Computed values

DFT-PBE predicts that Fe2SnSi (space group P-6m2) (remark: doubtful: it includes the strain energy of another functional's geometry) has an enthalpy of formation of -0.03 eV atom⁻¹. PBE+U gives monoclinic Rb2MnNiF8 (space group P21/c) an enthalpy of formation of -2.70 eV atom⁻¹. PET-OMat-S (machine-learned potential) gives trigonal IrCuSbAs (space group P3m1) an enthalpy of formation of -0.07 eV atom⁻¹. LAK gives orthorhombic CoNiF4 (space group Cmmm) (remark: doubtful: it includes the strain energy of another functional's geometry) an enthalpy of formation of -2.57 eV atom⁻¹. r²SCAN+rVV10 gives Pb2ZrGeO6 (space group Amm2) an enthalpy of formation of -2.19 eV atom⁻¹. PW91 predicts that KLiTaNbO6 (space group R3) (remark: doubtful: it includes the strain energy of another functional's geometry) has an enthalpy of formation of -2.69 eV atom⁻¹. PET-OMat-S (machine-learned potential) predicts that monoclinic Fe3PtNi2 (space group C2/m) has an enthalpy of formation of -0.13 eV atom⁻¹. optB88-vdW gives Au3Hg2 (space group C2/m) (remark: doubtful: it includes the strain energy of another functional's geometry) an enthalpy of formation of 0.12 eV atom⁻¹. revPBE gives CrB-type CaSi (remark: doubtful: it includes the strain energy of another functional's geometry) an enthalpy of formation of -0.52 eV atom⁻¹. Experiment gives it a formation enthalpy of -99.21 kJ/mol (powder, 298 K, Knudsen effusion mass spectrometry and microbalance). DFT-r2SCAN gives FePb2TaS6 (space group Fm-3m) (remark: doubtful: it includes the strain energy of another functional's geometry) an enthalpy of formation of -0.52 eV atom⁻¹. DFT-PBE predicts that tetragonal HgCdSeTe (space group P4/mmm) (remark: doubtful: it includes the strain energy of another functional's geometry) has an enthalpy of formation of -0.19 eV atom⁻¹. PBEsol+D3(BJ) gives NaCuGaS3 (space group Imm2) (remark: doubtful: it includes the strain energy of another functional's geometry) an enthalpy of formation of -0.43 eV atom⁻¹. optB88-vdW predicts that tetragonal BaTi2HfO6 (space group P4/mmm) (remark: doubtful: it includes the strain energy of another functional's geometry) has an enthalpy of formation of -3.21 eV atom⁻¹. PBE+D3(BJ) gives hexagonal CdSiN2 (space group P-6m2) an enthalpy of formation of 0.98 eV atom⁻¹. DFT-PBE predicts that tetragonal Mn3Fe3Ga2C2 (space group P-4m2) has an enthalpy of formation of -0.12 eV atom⁻¹. DFT-PBE gives rhombohedral Ga4AlP5 (space group R3m) an enthalpy of formation of -0.46 eV atom⁻¹. PET-OMat-S (machine-learned potential) predicts that orthorhombic In2Ga2AsSb3 (space group Pmm2) has an enthalpy of formation of -0.14 eV atom⁻¹. rev-vdW-DF2 gives tetragonal SnGeTe2 (space group P4mm) an enthalpy of formation of 0.03 eV atom⁻¹. DFT-PBE gives rhombohedral Sn2GeSi5 (space group R3m) an enthalpy of formation of 0.16 eV atom⁻¹. DFT-PBE predicts that tetragonal LuTaO4 (space group I-4m2) (remark: doubtful: it includes the strain energy of another functional's geometry) has an enthalpy of formation of -3.12 eV atom⁻¹. DFT-PBEsol predicts that tetragonal MoNbN2 (space group P4/mmm) has an enthalpy of formation of -0.73 eV atom⁻¹. DFT-PBE gives rhombohedral HfTa2Nb2N5 (space group R3m) an enthalpy of formation of -1.05 eV atom⁻¹. DFT-PBE gives orthorhombic Au2ClBr (space group Amm2) (remark: doubtful: it includes the strain energy of another functional's geometry) an enthalpy of formation of 0.11 eV atom⁻¹. r²SCAN+rVV10 gives orthorhombic AlBNP (space group Pmm2) an enthalpy of formation of 0.11 eV atom⁻¹. PBE+U predicts that hexagonal SrVSi3O9 (space group P-6c2) has an enthalpy of formation of -3.14 eV atom⁻¹. DFT-r2SCAN gives rhombohedral Sn4S5Se3 (space group R3m) an enthalpy of formation of -0.46 eV atom⁻¹. SevenNet-l3i5 (machine-learned potential) predicts that tetragonal ZrTiS4 (space group P-4m2) has an enthalpy of formation of -1.12 eV atom⁻¹. LAK gives hexagonal HfWN2 (space group P-6) an enthalpy of formation of -1.06 eV atom⁻¹. r²SCAN+D3(BJ)-ATM+SOC gives trigonal Sn3S5Se (space group P3m1) (remark: doubtful: it includes the strain energy of another functional's geometry) an enthalpy of formation of -0.55 eV atom⁻¹. DFT-r2SCAN gives orthorhombic GaAlNAs (space group Pmc21) (remark: doubtful: it includes the strain energy of another functional's geometry) an enthalpy of formation of -0.59 eV atom⁻¹. PET-OMat-S (machine-learned potential) gives L11 NiCu an enthalpy of formation of 0.01 eV atom⁻¹. DFT-PBE predicts that gamma-Nb5Si3 has an enthalpy of formation of -0.60 eV atom⁻¹. In experiments on Nb5Si3 (I4/mcm), the formation enthalpy is -516 kJ/mol (give or take 0.025, at 298 K).